* orthorhombic CsAlSO (Imma): DFT-r2SCAN theoretical band gap 3.62 eV
* monoclinic ordered Zr$_{0.5}$Ti$_{0.5}$O$_2$ (P2/c), (001) slab, 5.2 Å film: vdW-DF-C09 theoretical band gap 2.96 eV [observed: bulk Zr0.5Ti0.5O2 (alloy, Pbcn): band gap = 3.65 eV (diffuse reflectance at room temperature)]
* rhombohedral TiSnTaS$_6$ (R3): rev-vdW-DF2 theoretical band gap 0.00 eV
* CaCl2 (Fm-3m), (110) surface, 11.7 Å film: r2SCAN+D3(BJ) theoretical band gap 5.01 eV [observed: bulk CaCl2 (Pnnm): band gap = 10.5 eV (single crystal, XPS and quantum yield)]
* trigonal MgSiN$_2$ (P3m1), (11$\bar{2}$0) slab, 7.7 Å film: HSE06@PBE theoretical band gap 3.04 eV [observed: bulk MgSiN2 (Pna21): band gap = 5.6 eV (X-ray emission and absorption)]
* La8Sn5Pb (I-4): WC theoretical band gap 0.00 eV
* orthorhombic ordered In$_{0.75}$Al$_{0.25}$P$_{0.75}$Sb$_{0.25}$ (Amm2): DFT-HSE06 theoretical band gap 1.04 eV
* rhombohedral Al$_2$S$_3$ (R$\bar{3}$c), (10$\bar{1}$1) slab, 7.5 Å film: HSEsol theoretical band gap 3.61 eV [observed: bulk Al2S3 (wurtzite): band gap = 4.1 eV (298 K)]